{"formula": "SrZn2F6", "sg": "P-31m, no. 162", "case": "neutral Zn-site vacancy, 27-atom supercell", "xc": "GGA-PBEsol", "calculated widest gap near the Fermi level [eV]": 5.182, "calculated gap between filled and empty levels [eV]": 0.000}
{"formula": "CdHg2SeTe2", "sg": "I-4m2, no. 119", "xc": "HSE", "calculated widest gap near the Fermi level [eV]": 0.340, "calculated gap between filled and empty levels [eV]": 0.340}
{"formula": "Ba2Sr2Ge2AsSe7", "sg": "P1, no. 1", "case": "closely spaced impurity pair", "xc": "DFT-LDA", "calculated widest gap near the Fermi level [eV]": 1.127, "calculated gap between filled and empty levels [eV]": 1.127}
{"formula": "Sn3Ge2Si7", "sg": "Pm, no. 6", "case": "Al at the Ge position (next to 2 Si and 2 Sn), 1/4 substitution", "xc": "AK13", "calculated widest gap near the Fermi level [eV]": 0.560, "calculated gap between filled and empty levels [eV]": 0.000}
{"formula": "ordered GaTe0.25S0.75", "sg": "P3m1, no. 156", "case": "neutral Te on the S site (site 1 of 3), 32-atom supercell", "xc": "DSH", "calculated widest gap near the Fermi level [eV]": 1.339, "calculated gap between filled and empty levels [eV]": 1.339}
{"formula": "Bi4Si3O12", "sg": "I-43d", "case": "Ga substituting for Bi, 1 in 8", "xc": "vdW-DF3-opt2", "calculated widest gap near the Fermi level [eV]": 2.753, "calculated gap between filled and empty levels [eV]": 2.753, "measured": "undoped Bi4Si3O12 (I-43d): optical gap = 4.35 eV (single crystal, transmission cut-off wavelength)"}
{"formula": "InGa2Al4P7", "sg": "Imm2, no. 44", "xc": "HSE", "calculated widest gap near the Fermi level [eV]": 2.132, "calculated gap between filled and empty levels [eV]": 2.132}
{"formula": "RbPbSbCl6", "sg": "P312, no. 149", "case": "neutral Pb on the Cl site, 27-atom supercell", "xc": "GGA-PBEsol", "calculated widest gap near the Fermi level [eV]": 0.973, "calculated gap between filled and empty levels [eV]": 0.509}
{"formula": "SrBe2PAs", "sg": "I4mm, no. 107", "case": "neutral Be-site vacancy, 25-atom supercell", "xc": "DD-r²SCANH", "calculated widest gap near the Fermi level [eV]": 1.036, "calculated gap between filled and empty levels [eV]": 0.000}
{"formula": "ScAlO3 perovskite", "sg": "Pnma, no. 62", "xc": "LAK", "calculated widest gap near the Fermi level [eV]": 5.441, "calculated gap between filled and empty levels [eV]": 5.441}
{"formula": "ScGe2TaO8", "sg": "I-4m2, no. 119", "case": "neutral interstitial H, 24-atom supercell", "xc": "r²SCAN", "calculated widest gap near the Fermi level [eV]": 3.856, "calculated gap between filled and empty levels [eV]": 0.062}
{"formula": "chalcopyrite AgInTe2", "case": "Bi at the In position, 1/10 substitution", "xc": "DD-r²SCANH", "calculated widest gap near the Fermi level [eV]": 1.335, "calculated gap between filled and empty levels [eV]": 1.335, "measured": "undoped AgInTe2 (I-42d): band gap = 1.0 eV (bulk)"}
{"formula": "NbVO5", "sg": "P21/m, no. 11", "case": "Ta at the vanadium position, 12.5% Ta-doped", "xc": "HSE", "calculated widest gap near the Fermi level [eV]": 3.413, "calculated gap between filled and empty levels [eV]": 3.413}
{"formula": "GaAl5As3Sb3", "sg": "P3m1, no. 156", "case": "S at the As position (next to 1 Al and 3 Ga), 1/12 substitution", "xc": "PBE0", "calculated widest gap near the Fermi level [eV]": 0.292, "calculated gap between filled and empty levels [eV]": 0.000}
{"formula": "MgCdSSe", "sg": "Cm", "xc": "HSE", "calculated widest gap near the Fermi level [eV]": 2.606, "calculated gap between filled and empty levels [eV]": 2.606}
{"formula": "K2Li2SSe", "sg": "P4mm", "case": "N substituting for S, 1 in 4", "xc": "HISS", "calculated widest gap near the Fermi level [eV]": 2.756, "calculated gap between filled and empty levels [eV]": 2.756, "net spin moment of the cell [μB]": 1, "largest spin moment on one atom [μB]": 0.715}
{"formula": "Cs3MoO3F3", "sg": "R3, no. 146", "case": "Cl at the O position, 1/9 substitution", "xc": "B3LYP", "remark": "doubtful", "calculated widest gap near the Fermi level [eV]": 2.965}
{"formula": "LaBiAl2O6", "sg": "R3, no. 146", "case": "neutral Bi on the Al site (site 2 of 2), 40-atom supercell", "xc": "HSE", "calculated widest gap near the Fermi level [eV]": 2.744, "calculated gap between filled and empty levels [eV]": 2.744}
{"formula": "HfSn3S3Se5", "sg": "P3m1, no. 156", "xc": "optB88-vdW", "calculated widest gap near the Fermi level [eV]": 0.467, "calculated gap between filled and empty levels [eV]": 0.467}
{"formula": "Sr2PbO4-type Cd2SnO4", "xc": "HSE", "calculated widest gap near the Fermi level [eV]": 2.086, "calculated gap between filled and empty levels [eV]": 2.086}
{"formula": "BPSe4", "sg": "I-4", "case": "neutral H interstitial, 30-atom cell", "xc": "r²SCAN", "calculated widest gap near the Fermi level [eV]": 0.515, "calculated gap between filled and empty levels [eV]": 0.467}
{"formula": "MgZnSn3O8", "sg": "Cm, no. 8", "xc": "r²SCAN", "calculated widest gap near the Fermi level [eV]": 2.628, "calculated gap between filled and empty levels [eV]": 2.628}
{"formula": "Rb2LiVO4", "sg": "Cmc21", "case": "neutral Rb vacancy (7-fold site), 32-atom cell", "xc": "MS-PBEl", "calculated widest gap near the Fermi level [eV]": 4.176, "calculated gap between filled and empty levels [eV]": 0.000, "measured": "undoped Rb2LiVO4 (orthorhombic Cmc21): band gap = 3.8 eV (powder, UV-vis-NIR diffuse reflectance)"}
{"formula": "Ba2Bi2O2Se3", "sg": "C2/m, no. 12", "case": "Sn at the Bi position, 1/6 substitution", "xc": "HSE", "remark": "doubtful: a hybrid seldom loses a moment, so this one has probably kept a false state from its start", "calculated widest gap near the Fermi level [eV]": 1.198, "calculated gap between filled and empty levels [eV]": 0.000, "net spin moment of the cell [μB]": 0.000, "largest spin moment on one atom [μB]": 0.000}
{"formula": "CsGaBr4", "sg": "Pnma", "case": "neutral Ga vacancy, 24-atom cell", "xc": "r²SCAN", "calculated widest gap near the Fermi level [eV]": 1.512, "calculated gap between filled and empty levels [eV]": 0.886}
{"formula": "Cd4HgS2Se3", "sg": "Cm, no. 8", "case": "neutral Se-site vacancy (next to 3 Cd and 1 Hg), 30-atom supercell", "xc": "HSE", "calculated widest gap near the Fermi level [eV]": 0.909, "calculated gap between filled and empty levels [eV]": 0.909}
{"formula": "Sr3Fe3Si2NbO14", "sg": "P321, no. 150", "case": "B at the Si position, 1/6 substitution", "xc": "HSE", "remark": "not the ground state", "calculated widest gap near the Fermi level [eV]": 3.235, "calculated gap between filled and empty levels [eV]": 0.000, "net spin moment of the cell [μB]": 44, "largest spin moment on one atom [μB]": 4.008}
{"formula": "SiP", "sg": "P-3m1", "case": "Ge substituting for Si, 1 in 18", "xc": "HSE06+D3(BJ)", "calculated widest gap near the Fermi level [eV]": 0.966, "calculated gap between filled and empty levels [eV]": 0.966, "measured": "undoped SiP (Cmc21): band gap = 1.71 eV"}
{"formula": "CaMg6ZnO8", "sg": "P4/mmm", "xc": "DD-RSH-CAM", "calculated widest gap near the Fermi level [eV]": 6.322, "calculated gap between filled and empty levels [eV]": 6.322}
{"formula": "RbAgZnSe2", "sg": "C2/m", "case": "Cd substituting for Ag, 1 in 6", "xc": "HSE", "calculated widest gap near the Fermi level [eV]": 1.814, "calculated gap between filled and empty levels [eV]": 0.000}
{"formula": "AuAsO3", "sg": "C2/m, no. 12", "case": "neutral Au on the As site, 30-atom supercell", "xc": "HISS", "calculated widest gap near the Fermi level [eV]": 0.595, "calculated gap between filled and empty levels [eV]": 0.595}
{"formula": "BeO", "sg": "P42/mnm, no. 136", "case": "Ru at the Be position, 1/16 substitution", "xc": "r²SCAN", "remark": "doubtful", "calculated widest gap near the Fermi level [eV]": 2.111, "measured": "undoped BeO (P63mc): band gap = 10.6 eV"}